Calculated properties

| Compound | Space group | System | Theory | Remark | Result | experiment |
|---|---|---|---|---|---|---|
| Mn3FeNi4 | P4/mmm | - | PET-OMat-S (machine-learned potential) | - | G_VRH 55.53 GPa; VRH-averaged elastic modulus E 147.7 GPa; C11 213.0 GPa; C12 68.97 GPa; C13 148.3 GPa; C33 198.9 GPa | - |
| trigonal Mg2GeO4 (magnesium orthogermanate) | P-3m1 | -0.5% biaxial strain in the (0001) plane | DFT (PBE) | - | volume 11.3 Å³ per atom | unstrained Mg2GeO4 (Fd-3m): volume 10.01 Å³/atom (diffraction) |
| hexagonal Ru4SiGe | P-6m2 | - | PW91 | - | density of states N(E) averaged over approximately EF ± 0.2 eV 1.419 states/eV per atom; spin polarization near the Fermi level -22.95 %; maximum local spin moment 0.416 μ_B | - |
| rhombohedral InBGaAl2As5 | R3m | - | DFT (PBEsol) | without LO-TO splitting | maximum zone-center phonon frequency (no LO-TO splitting) 618 cm^-1 | - |
| hexagonal ScGaO3 | P63/mmc | +2% biaxial strain in the (0001) plane | GLLB-SC | - | hole conductivity effective mass (directional harmonic mean) 1.307 m_e | - |
| trigonal SnSi3Ge4 | P3m1 | -1% biaxial strain in the (11-20) plane | DFT (PBEsol) | - | density of states N(E) averaged over approximately EF ± 0.2 eV 0.046 states/eV per atom; elastic strain energy 2.416 meV per atom; half-trace of the in-plane stress tensor (compression negative) -1.577 GPa | - |
| monoclinic WRe2SnTe8 | Pm | - | PBE+D3(BJ) | - | calculated band gap 0.00 eV | - |
| Ta2O5 | Cmmm | - | GW (G₀W₀@PBEsol) | - | calculated minimum vertical band gap 4.170 eV | Ta2O5 (Amm2): band gap 4.0 eV (powder, diffuse reflectance) |
| GeBi2Se2Te2 | I-4m2 | - | optB86b-vdW | - | volume 31.1 Å³ per atom | - |
| trigonal MgZn2O3 | P3m1 | +1.5% biaxial strain in the (0001) plane | rigid-ion Morse (force field) | without LO-TO splitting | maximum zone-center phonon frequency (no LO-TO splitting) 669 cm^-1 | - |
| simple cubic Bi | Pm-3m | started as Pm-3m | DFT (PBE) | - | volume 35.2 Å³ per atom | Bi (R-3m): volume 35.39 Å³/atom (diffraction) |
| tetragonal SiZrO4 | P-4m2 | - | DFT (PBE) | - | volume 10.6 Å³ per atom | SiZrO4 (I41/amd): volume 10.94 Å³/atom (diffraction) |
| K3MoCl6 | Fm-3m | - | DFT (PBE) | - | maximum local spin moment 2.476 μ_B | - |
| AgScO2 | P3m1 | - | DFT (r2SCAN) | - | CBM effective mass 0.48 m_e | - |
| rhombohedral Ga2InN3 | R3 | +1.6% uniaxial strain along [0001] | mBJ | - | hole conductivity effective mass (directional harmonic mean) 0.514 m_e | - |
| tetragonal Al2SbAs | P-4m2 | - | DFT (LDA) | - | hole conductivity effective mass (directional harmonic mean) 0.192 m_e; G_VRH 35.13 GPa; VRH-averaged elastic modulus E 89.16 GPa; C11 118.4 GPa; C12 26.40 GPa | - |
| orthorhombic MgZnSiO4 | Imma | +1.2% uniaxial strain along [010] | DFT (r2SCAN) | - | calculated minimum vertical band gap 3.853 eV | - |
| CdHfSb2 | R3m | at 1 GPa | DFT (LDA) | - | calculated band gap 0.44 eV | - |
| orthorhombic GaInAsSb | Pmm2 | - | PBE+D3 | - | volume 29.1 Å³ per atom | - |
| VSnTe4 | P2/m | on the lattice of VPtTe4 | vdW-DF-cx | - | magnetic moment per atom 0.17 Bohr magnetons per atom | - |
| cubic Se (selenium) | Pm-3m | - | DFT (LDA) | - | density of states N(E) averaged over approximately EF ± 0.2 eV 0.492 states/eV per atom; average electron speed at the Fermi level 16.08 10⁵ m/s | - |
| trigonal Sb2AlP3 | P-3m1 | - | DFT (LDA) | - | lowest zone-centre optic mode frequency (negative when imaginary) -29.78 cm^-1 | - |
| orthorhombic TiSiO4 (titanium orthosilicate) | Pmma | - | SevenNet-l3i5 (machine-learned potential) | without LO-TO splitting | maximum zone-center phonon frequency (no LO-TO splitting) 1110 cm^-1 | - |
| orthorhombic LiGe3O4 | Cmmm | at 20 GPa | DFT (PBE) | - | density of states N(E) averaged over approximately EF ± 0.2 eV 0.191 states/eV per atom | - |